Computed values

Mo8Pd in I4/mmm / DFT (PBEsol) / ΔH_f: 0.1 eV/atom
CaRbF3 in Pm-3m, cubic / HSE06 hybrid DFT / calculated VBM–CBM gap: 8.6 eV [expt.: band gap = 10.9 eV]
Co2Pt2Ni3 in R-3m, -3.6% uniaxial strain along [1-100] / DFT (PBEsol) / average transverse strain: 1.151 %
GeSb2S4 in R3m, rhombohedral, under biaxial strain of -0.8% in the (0001) plane / rev-vdW-DF2 / lattice parameter along the a axis: 3.832 angstrom / c-axis lattice parameter: 38.08 angstrom / ρ_calc: 4.572 g/cm3 / ⟨d_NN⟩: 2.654 angstrom / distance from sulfur to the closest atom in its first coordination shell: 2.517 angstrom / maximum first-shell S–neighbour separation r_max: 2.908 angstrom
TaTi4Si5 in P4/mmm, tetragonal, cell parameters taken from Ti4TaAl5 / DFT (PBEsol) / reflectivity R(λ = 589 nm): 61.44 % / refractive index at a wavelength of 589 nm: 2.283 / imaginary refractive index (589 nm): 3.592 / refractive index at a wavelength of 193 nm: 1.308 / imaginary refractive index (193 nm): 2.878
FeCu7 in I4/mmm / EAM (force field) / Voigt–Reuss–Hill shear modulus: 43.54 GPa / Young's modulus (Voigt–Reuss–Hill average): 117.9 GPa / single-crystal elastic constant C11: 161.3 GPa / single-crystal elastic constant C12: 121.0 GPa / single-crystal elastic constant C13: 122.5 GPa / single-crystal elastic constant C33: 160.1 GPa
Zn4S2SeTe in P3m1, trigonal, uniaxial strain ∥ [0001]: +2%, transverse dimensions constant / Stillinger-Weber (force field) / E(ε) − E(0): 3.619 meV per atom / applied uniaxial stress (σ > 0 for tension): 2.454 GPa
Pt3Na2O4 in Immm, orthorhombic / DFT (PBEsol) (remark: doubtful) / CBM effective mass: 0.93 m_0
Ba2HgSbBi in Cmc21, -0.75% biaxial strain in the (001) plane / DFT (PBEsol) / E(ε) − E(0): 0.745 meV per atom / average in-plane stress (tensile positive): -0.407 GPa
NbW2CN2 in Amm2, -3% uniaxial strain along [100] / MACE-MPA-0 (machine-learned potential) / E(ε) − E(0): 17.16 meV per atom / applied uniaxial stress (σ > 0 for tension): -17.36 GPa
CaF2 in Fm-3m, -1% uniaxial strain along [111] / mBJ / calculated lowest direct bandgap: 10.24 eV [expt.: unstrained CaF2 (fluorite, Fm-3m): smallest direct gap = 11.7 eV (single crystal, Γ15-Γ1 interband transition, above exciton peak, reflection spectra)]
SnAgFrCl2F4 in C2, monoclinic, under biaxial strain of +0.8% in the (001) plane / r2SCAN meta-GGA / calculated lowest direct bandgap: 3.067 eV